Calculated properties

Sn₂GeSeTe₂ (P3m1, trigonal); HSE06@PBE; calculated minimum direct band gap 0.545 eV
Ga5AlN6 (P31m), (10-10) surface, 4.8 Å film; HSE06@PBE; calculated minimum direct band gap 2.568 eV
CeO2 (I41/amd), (001) surface, 5.9 Å film; GGA-PBEsol; calculated minimum direct band gap 1.306 eV [experiment: bulk CeO2 (fluorite, Fm-3m): smallest direct gap = 3.37 eV (powder, diffuse reflectance)]
Mg₂CdHg₂S₂Te₃ (Cm, monoclinic), (010) surface plane, thickness t = 6.5 Å; HSE; calculated minimum direct band gap 2.536 eV
stishovite (SiO2) (P42/mnm), (110) surface, 9.0 Å film; HSE06@PBE; calculated minimum direct band gap 5.514 eV [experiment: bulk SiO2 (P42/mnm): optical gap = 8.75 eV (single crystal, 290 K, optical absorption threshold)]
Li₂PbGeS₄ (I4̄2m, tetragonal), (100) surface plane, thickness t = 16.2 Å; HSE06@PBE; calculated minimum direct band gap 2.878 eV
orthorhombic ZnSiN2 (Pna21), (100) surface, 5.2 Å film; HSE06@PBE; calculated minimum direct band gap 3.791 eV
alpha-tin(II) sulfide (Pnma, orthorhombic); GGA-PBE; calculated minimum direct band gap 1.077 eV [experiment: smallest direct gap = 1.3 eV (alpha-SnS, orthorhombic Pnma, single crystal, 300 K, spectroscopic ellipsometry)]